Simulation summary

We ran PET-MAD-S 1.6 (machine-learned potential) on W2MoO9 (Cmmm) and found that its average volume per atom is 14.9 Å³/atom.
When L12 Ni3Pt (+1.5% biaxial strain in the (001) plane) is calculated with MEAM (force field), the average volume per atom is 12.1 Å³/atom.
We ran MACE-MPA-0 (machine-learned potential) on CdPbS2 (P3m1, #156) and found that its average volume per atom is 30.8 Å³/atom.
Experiment gives AlTaO4 (C2/m) a volume of 11.73 Å³/atom (diffraction). We ran MACE-MPA-0 (machine-learned potential) on aluminum orthotantalate (I4_1/a, #88) and found that its average volume per atom is 9.9 Å³/atom.